Simulation summary

According to rev-vdW-DF2, a sheet of SbNbC2 (remark: doubtful) has an electron affinity of 5.32 eV.
According to PBE, a freestanding sheet of Nb₂SnMoS₈ has an average nearest-neighbor distance ⟨d_NN⟩ of 2.461 Å, a thickness between the outermost atoms of 3.188 Å, a cell parameter a of 6.984 Å, a b lattice parameter of 11.45 Å and an average Sn-site bond length (6 nearest neighbors) of 2.621 Å.
According to PBEsol, CoIrCuAl in I4̄m2 has a DOS within ~0.2 eV of E_F of 0.950 states/eV per atom, an average Fermi velocity of 2.605 10⁵ m/s, a degree of spin polarisation around E_F of -40.12 % and a maximum local spin moment of 1.354 Bohr magnetons.
At the PBEsol level, ordered SrTe₀.₇₅Se₀.₂₅ in Pm3̄m shows an atomic volume of 34.7 A^3/atom.
At the GW (G₀W₀@PBEsol) level, PbSiC₂ in P3m1 (-3% (0001) biaxial strain) shows a theoretical electronic band gap of 0.85 eV.
At the HSE03 level, Bi₂RuFeO₆ in C2/m (P = 4.5 GPa) shows a magnetization M of 0.60 μ_B/atom.
At the r2SCAN level, AuYO₂ in P4mm (remark: doubtful) shows a DOS within ~0.2 eV of E_F of 0.262 states/eV per atom.
According to PBE, BVGe₂ in R3m (remark: not the ground state) has a magnetization M of 0.79 μ_B/atom.
At the PBE level, a sheet of Ti2N2ClBr (remark: doubtful) shows an electron affinity of 5.74 eV.
According to PBE, Ni4In7Sb in R3m (-1.2% biaxial strain in the (0001) plane) has an atomic volume of 20.0 A^3/atom.
According to PBE+D3(BJ), HfZrSe2Te2 in Pm has a cell parameter a of 6.362 Å, a b lattice parameter of 3.799 Å, a unit cell dimension c of 6.578 Å, a ρ_calc of 7.133 g/cm3, an average nearest-neighbor distance ⟨d_NN⟩ of 2.733 Å and a ∠(a, c) of the conventional cell of 90.02 degrees.
At the PBE+D3(BJ) level, VReS₃Se in P3m1 (lattice fixed to that of MoReS₃Se) shows a magnetization M of 0.19 μ_B/atom.
At the PBEsol level, V₂CuAl in P3m1 shows an atomic volume of 13.3 A^3/atom.
According to PBEsol, CuAuRe₂O₈ in I4̄ has an atomic volume of 13.1 A^3/atom.
At the r2SCAN level, AgCu₂Ga in P4/mmm shows a formation energy from the elements of 0.00 eV per atom.
According to PET-OMat-S (machine-learned potential), Cu₂ZnSnSe₄ in Aem2 has an atomic volume of 24.1 A^3/atom. Measurements on Cu2ZnSnSe4 (I-42m) find a volume of 22.93 Å³/atom (diffraction).